Simulation summary

Formula & Symmetry & System & Method & Remark & Calculated band gap [eV] & measured \\
\hline
TiZrCN & P4mm, No. 99 & - & HSE12s & - & 0.00 & - \\
C4H7I2NTe2 & Cc, No. 9 & - & HSE06 hybrid DFT & - & 2.74 & - \\
vanadium molybdenum platinum telluride VMo2PtTe8 & P2/m, No. 10 & - & rev-vdW-DF2 & - & 0.00 & - \\
Cr-Pd-Pt compound Cr2Pd3Pt3 & Fmmm, No. 69 & - & HSE06 hybrid DFT & not the ground state & 0.00 & - \\
Ni-Pd-Cu-Sn compound Ni3Pd2CuSn2 & Pm, No. 6 & in the unit cell of Ni3Au2CuSn2 & r2SCAN meta-GGA & - & 0.00 & - \\
HfS3 & P21/m & - & SCAN0 & - & 2.84 & band gap 2.45 eV (monoclinic P2_1/m, single crystal, UV-VIS absorption) \\
Mn5Pt4Au & P4/mmm & spins ferromagnetic & DFT (PBEsol) & - & 0.00 & - \\
stibnite Sb2S3 & Pnma & +1.5% shear strain between [001] and [010] & HSE06+D3 & - & 1.86 & unstrained Sb2S3 (Pnma): band gap 1.78 eV (298 K, direct) \\
SrCa4Ag5 & P4/mmm & +1% biaxial strain in the (001) plane & BLYP & - & 0.00 & - \\
IrRe3 & Pm-3m & - & DFT-LDA & - & 0.00 & - \\
tin bismuth selenide SnBiSe3 & R-3, No. 148 & - & r2SCANh & - & 0.81 & - \\
Y-Sc-Ni-Zn compound Y5ScNi2Zn4 & C2/m, No. 12 & +3% (001) biaxial strain, out-of-plane dimension fixed & HSE12s & - & 0.00 & - \\
Au-Ag compound Au8Ag3 & C2/m, No. 12 & - & r2SCAN+SOC & - & 0.00 & - \\
tantalum iridium arsenide Ta4Ir5As5 & I-4, No. 82 & - & r2SCAN meta-GGA & - & 0.78 & - \\
C8H6Se2 & P21/c & at 1 GPa & HSE06+D3 & - & 3.15 & - \\
Sb2CuTe4 & P3m1 & on the lattice of Sb2AgTe4 & HSE06 hybrid DFT & - & 0.00 & - \\